Computed values

- tetragonal BiF₅ (I4/m): LDA (remark: doubtful: it relaxed to a cell whose proportions differ from the given one's by over 8%) volume 13.4 Å³/atom [observed: volume = 15.26 Å³/atom (diffraction)]
- orthorhombic Ge₅Si (Imm2): r²SCAN volume 22.3 Å³/atom
- tetragonal ordered Sn₀.₂₅Si₀.₇₅ (P4̄m2): GGA-PBEsol volume 23.2 Å³/atom
- monoclinic TiSiN₂O (Cc), +2.4% biaxial strain in the (001) plane: GGA-PBEsol volume 14.4 Å³/atom
- zinc blende GaAs (F4̄3m): WC volume 23.0 Å³/atom [observed: volume = 22.59 Å³/atom (diffraction)]
- orthorhombic ordered Ge₀.₂₅Si₀.₇₅O₂ (Cmmm), +3% biaxial strain in the (010) plane: rigid-ion Morse (force field) volume 9.0 Å³/atom
- orthorhombic TaW₆ (Fmmm), -1% biaxial strain in the (010) plane: SevenNet-l3i5 (machine-learned potential) volume 16.3 Å³/atom
- orthorhombic HfTaNbZrO₈ (Cmm2): r²SCAN volume 12.3 Å³/atom